- Mn2TaAl [Fm-3m]: r2SCAN maximum magnetic moment on an individual atom 2.97 μ_B, magnetisation μ_0M 0.92 T, spin polarization ratio at the Fermi energy (absolute value) 7 %, magnetic energy difference ΔE = E_other − E_FM (lowest-energy other order) 108 meV per magnetic atom
- CoGa2 [Fm-3m]: r2SCAN (remark: the magnetic order is undecided) maximum magnetic moment on an individual atom 0.29 μ_B, magnetisation μ_0M 0.00 T, spin polarization ratio at the Fermi energy (absolute value) 0.00 %, magnetic energy difference ΔE = E_other − E_FM (lowest-energy other order) -1 meV per magnetic atom
- CsMn3AuTe4 [Ima2]: r²SCAN+rVV10 maximum magnetic moment on an individual atom 4.28 μ_B, magnetisation μ_0M 0.00 T, magnetic energy difference ΔE = E_other − E_FM (lowest-energy other order) -241 meV per magnetic atom
- orthorhombic CuTa2O6 [Pmmm]: r²SCAN+U maximum magnetic moment on an individual atom 0.71 μ_B, magnetisation μ_0M 0.05 T, magnetic energy difference ΔE = E_other − E_FM (lowest-energy other order) -2 meV per magnetic atom
- Er4Co3B16 [Pmm2]: r2SCAN (remark: 4f moments left out) maximum magnetic moment on an individual atom 0.78 μ_B, magnetisation μ_0M 0.00 T, spin polarization ratio at the Fermi energy (absolute value) 0.00 %, magnetic energy difference ΔE = E_other − E_FM (lowest-energy other order) -14 meV per magnetic atom
- CoPtO3 [R-3]: r²SCAN+U maximum magnetic moment on an individual atom 2.55 μ_B, magnetisation μ_0M 0.00 T, magnetic energy difference ΔE = E_other − E_FM (lowest-energy other order) -5 meV per magnetic atom
- FeRh2O4 [I41/amd]: r²SCAN+U maximum magnetic moment on an individual atom 3.34 μ_B, magnetic energy difference ΔE = E_other − E_FM (lowest-energy other order) -6.3 meV per magnetic atom
- Cu(BF4)F [C2/c]: r²SCAN+U+rVV10 maximum magnetic moment on an individual atom 0.80 μ_B, magnetisation μ_0M 0.00 T, magnetic energy difference ΔE = E_other − E_FM (lowest-energy other order) -11 meV per magnetic atom
- CaCo5O10 [Cc]: r²SCAN+U maximum magnetic moment on an individual atom 1.03 μ_B, magnetisation μ_0M 0.00 T, magnetic energy difference ΔE = E_other − E_FM (lowest-energy other order) -17 meV per magnetic atom
- MgW4O12 [P1]: r²SCAN+U maximum magnetic moment on an individual atom 0.39 μ_B, magnetisation μ_0M 0.00 T, magnetic energy difference ΔE = E_other − E_FM (lowest-energy other order) -7 meV per magnetic atom
- CuPt3O4 [Pmna]: r²SCAN+rVV10 maximum magnetic moment on an individual atom 0.57 μ_B, magnetisation μ_0M 0.00 T, magnetic energy difference ΔE = E_other − E_FM (lowest-energy other order) -22 meV per magnetic atom
- CaCu2O3 [Cmmm]: r²SCAN+U maximum magnetic moment on an individual atom 0.59 μ_B, magnetisation μ_0M 0.00 T, magnetic energy difference ΔE = E_other − E_FM (lowest-energy other order) -167.1 meV per magnetic atom [experiment: CaCu2O3 (Pmmn): ordered moment = 0.2 μB (for Cu)]
- Gd2CuTiO6 [Pmc21]: r²SCAN+U (remark: the magnetic order is undecided) maximum magnetic moment on an individual atom 6.86 μ_B, magnetisation μ_0M 0.03 T, magnetic energy difference ΔE = E_other − E_FM (lowest-energy other order) -6 meV per magnetic atom
- Ti2Ta [P6/mmm]: r2SCAN maximum magnetic moment on an individual atom 0.74 μ_B, magnetisation μ_0M 0.00 T, spin polarization ratio at the Fermi energy (absolute value) 0.00 %, magnetic energy difference ΔE = E_other − E_FM (lowest-energy other order) -32 meV per magnetic atom
- Cu3Ta2O8 [P-1]: r²SCAN+U maximum magnetic moment on an individual atom 0.72 μ_B, magnetisation μ_0M 0.00 T, magnetic energy difference ΔE = E_other − E_FM (lowest-energy other order) -6 meV per magnetic atom
- Mn3TiO8 [P-1]: r²SCAN+U (remark: the magnetic order is undecided) maximum magnetic moment on an individual atom 2.65 μ_B, magnetisation μ_0M 0.67 T, magnetic energy difference ΔE = E_other − E_FM (lowest-energy other order) -6 meV per magnetic atom